## GeBiInTe4 (I-4m2)
DFT-PBEsol results
heat of formation: -0.1 eV per atom

## hexagonal Sn2CoNi (P6/mmm, No. 191)
MACE-MPA-0 (machine-learned potential) results
heat of formation: -0.2 eV per atom

## hexagonal TaBiTe4 (P-6m2, No. 187)
DFT-PBE results
average DOS within approximately ±0.2 eV of the Fermi level: 0.842 states/eV per atom

## orthorhombic SnTiPb2O6 (Pmm2, No. 25), -0.75% biaxial strain in the (001) plane
DFT-HSE06 results
theoretical minimum vertical band gap: 3.409 eV

## rhombohedral TiMgO3 (R3m, No. 160)
PBEsol+U results
volume per atom: 12 Å³ per atom
lab value: TiMgO3 (R-3): volume 10.26 Å³/atom (diffraction)

## rhombohedral ordered InP0.5As0.5 (R3m, No. 160), -2.4% biaxial strain in the (11-20) plane
DFT-PBE results
(11-20) out-of-plane strain: 1.760 %

## orthorhombic Al2PtHf (Pmc21, No. 26), on the lattice of TiPtAl2
DFT-PBEsol results
average nearest-neighbor distance: 2.662 Å
mean Hf-site bond distance (CN = 12): 2.790 Å

## NiCu4 (C2/m), -3% biaxial strain in the (001) plane
PET-OMAD-S (machine-learned potential) results
energy relative to the unstrained structure: 14.05 meV/atom
mean in-plane normal stress in the tension-positive convention: -7.401 GPa

## Ga2CS (P3m1)
PET-OMAD-S (machine-learned potential) results
elastic stiffness coefficient c44: 35.80 GPa
Poisson's ratio (Voigt–Reuss–Hill average): 0.243
speed of sound (longitudinal, polycrystalline): 5.829 km s⁻¹
polycrystalline transverse sound velocity: 3.397 km s⁻¹
θ_D^el: 447.0 K

## orthorhombic ordered Sn0.75Si0.25O2 (Pmmm, No. 47), Pmmm order with 0% unlike pairs
MACE-MPA-0+D3(BJ) (machine-learned potential) results
E − E(Immm ordering): 58.53 meV/atom

## γ-GaSe
r2SCAN+rVV10 results
remark: doubtful: it includes the strain energy of another functional's geometry
heat of formation: -0.7 eV per atom
lab value: GaSe (phase not stated): formation enthalpy -38 kcal/mol (298 K)

## rhombohedral ordered Mg0.5Cd0.5Al0.5Ga1.5O4 (R3m, No. 160)
DFT-PBEsol results
theoretical minimum vertical band gap: 2.542 eV

## monoclinic Mo3W2Ta (Pm, No. 6), +1.5% uniaxial strain along [100]
EAM (force field) results
energy relative to the unstrained structure: 3.449 meV/atom
longitudinal stress in uniaxial tension (+) or compression (−): 4.523 GPa

## MoSe2, sheet, +1% uniaxial strain along a shortest lattice vector
DFT-PBE results
average nearest-neighbor distance: 2.538 Å
thickness excluding van der Waals radii: 3.330 Å
minimum first-shell coordination distance d_min of Se: 2.538 Å
d_max from Se to its first coordination shell: 2.546 Å
in-plane transverse strain: -0.232 %

## Ta2SiS (Amm2)
DFT-PBEsol results
crystallographic density D_x: 10.81 g cm⁻³
average nearest-neighbor distance: 2.437 Å
unit-cell edge length a: 6.080 Å
b: 13.10 Å
c: 4.884 Å

## SbBN2 (P-6m2)
rev-vdW-DF2 results
average DOS within approximately ±0.4 eV of the Fermi level: 0.209 states/eV per atom

## cubic perovskite TiPbO3
DFT-HSE06 results
theoretical bandgap: 2.8 eV

## SnSi5 (Imm2), at 0.5 GPa
GFN1-xTB (tight binding) results
volume per atom: 23 Å³ per atom

## tetragonal AuCsBr3 (I4/mmm, No. 139), on the lattice of CsAuI3
DFT (LDA) results
theoretical bandgap: 0.5 eV
lab value: unstrained AuCsBr3 (distorted perovskite, I4/mmm): optical gap 1.6 eV (optical reflectivity)

## ordered Hf0.5Zr0.5SnSe4, sheet, on the lattice of HfZrSn2S8
WC results
hole effective mass (harmonic mean over directions): 0.239 m0

## trigonal ReMoSe3Te (P3m1, No. 156), at 1.5 GPa
DFT (LDA) results
average DOS within approximately ±0.2 eV of the Fermi level: 0.597 states/eV per atom
DOS spin polarization near E_F: 3.98 %
largest on-site spin moment: 0.176 Bohr magnetons

## hexagonal MoSiC2 (P63mc, No. 186), +1% uniaxial strain along [0001]
DFT-PBEsol results
volume per atom: 12 Å³ per atom

## rhombohedral Mg2AsI (R3m, No. 160), -1.5% uniaxial strain along [11-20]
SCAN results
volume per atom: 32 Å³ per atom

## monoclinic GaInNAs (Cm, No. 8)
DFT-r2SCAN results
mean N-site bond distance (CN = 4): 2.188 Å